First-principles data

DFT-HSE06 predicts that the potassium oxide KO₃ [Imm2] has a calculated lowest direct bandgap of 3.44 eV and a mass density of 1.89 g/cm³.

r2SCAN+rVV10 gives As₂SnTe₄ [R-3m] a calculated lowest direct bandgap of 0.33 eV.

Measurements on BaCrO4 (Pnma) find a band gap of 2.63 eV (powder, UV-visible diffuse reflectance). DFT-r2SCAN gives BaCrO4 [I41/a] a calculated lowest direct bandgap of 3.00 eV.

DFT-HSE06 gives hauerite (MnS₂) a calculated lowest direct bandgap of 2.40 eV.

DFT-HSE06 predicts that AlBCu₂S₄ [I-42m] has a calculated lowest direct bandgap of 2.57 eV.

DFT-HSE06 predicts that BaCdO₈S₂ [P-3c1] has a calculated lowest direct bandgap of 6.37 eV, a mass density of 4.07 g/cm³ and a formation energy ΔEcp relative to the most competing phases of 13 meV atom⁻¹.

DFT-HSE06 gives Cu2MgI4 [P-3m1] a calculated lowest direct bandgap of 3.26 eV.

DFT-HSE06 predicts that the potassium copper niobium selenide K₂CuNbSe₄ [Fddd] has a calculated lowest direct bandgap of 2.30 eV.

DFT-PBE predicts that the cesium lithium sulfide CsLiS [P4/nmm] has a calculated lowest direct bandgap of 2.67 eV.

DFT-HSE06 predicts that the lithium niobium oxide Li₃NbO₄ [Pnma] has a calculated lowest direct bandgap of 6.88 eV, a mass density of 3.17 g/cm³ and a formation energy ΔEcp relative to the most competing phases of 6 meV atom⁻¹.

DFT-HSE06 predicts that EuSeO3 [P-1] has a calculated lowest direct bandgap of 2.59 eV and a mass density of 5.04 g/cm³.

DFT-HSE06 gives BiBr₃La₂O₃ [C2/m] a calculated lowest direct bandgap of 5.11 eV.

DFT-HSE06 predicts that SrHfN2 [I41/amd] has a calculated lowest direct bandgap of 0.89 eV, a mass density of 8.46 g/cm³ and a formation energy ΔEcp relative to the most competing phases of 259 meV atom⁻¹.

DFT-HSE06 gives Lu10O11(SeO3)4 [P1] a calculated lowest direct bandgap of 5.07 eV, a mass density of 7.82 g/cm³ and a formation energy ΔEcp relative to the most competing phases of 33 meV atom⁻¹.

DFT-HSE06 gives Rb2TaF7 [Pmmn] a calculated lowest direct bandgap of 7.92 eV.

As measured, Cl6K2Te (phase not stated) has a density of 2.645 g/cm³. HSEsol predicts that monoclinic Cl₆K₂Te has a calculated lowest direct bandgap of 3.74 eV, a calculated band gap with SOC of 3.38 eV, a mass density of 2.60 g/cm³ and a formation energy ΔEcp relative to the most competing phases of -46 meV atom⁻¹.

As measured, FOTl (cubic, I213) has a density of 9.9 g/cm³. DFT-HSE06 predicts that FOTl [Pmn2₁] has a calculated lowest direct bandgap of 0.96 eV, a mass density of 8.69 g/cm³ and a formation energy ΔEcp relative to the most competing phases of 55 meV atom⁻¹.

DFT-HSE06 predicts that the calcium beryllium nitride CaBe₂N₂ [I4/mcm] has a calculated lowest direct bandgap of 2.78 eV.

r2SCAN+rVV10 gives BaCl₃O₃Re [Cc] a calculated lowest direct bandgap of 2.65 eV.

HSEsol gives Br₂IIn [C2/m] a calculated lowest direct bandgap of 3.35 eV, a mass density of 4.75 g/cm³ and a formation energy ΔEcp relative to the most competing phases of 1 meV atom⁻¹.

In experiments on O5S2Ti2Y2 (I4/mmm), the band gap is 1.9 eV (Ruddlesden-Popper type layered perovskite, tetragonal, powder, UV-vis diffuse reflectance spectroscopy). DFT-HSE06 gives O₅S₂Ti₂Y₂ [I4/mmm] a calculated lowest direct bandgap of 1.98 eV, a mass density of 4.30 g/cm³ and a formation energy ΔEcp relative to the most competing phases of -36 meV atom⁻¹.

DFT-HSE06 gives the cesium potassium arsenide CsK₂As₇ [P-1] a calculated lowest direct bandgap of 2.25 eV.

DFT-HSE06 predicts that NaO₈Rb₂TlW₂ [P-3m1] has a calculated lowest direct bandgap of 6.25 eV, a mass density of 5.57 g/cm³ and a formation energy ΔEcp relative to the most competing phases of 9 meV atom⁻¹.

DFT-HSE06 predicts that the mercury hydride HgH₂ [Cmc2₁] has a calculated lowest direct bandgap of 4.27 eV.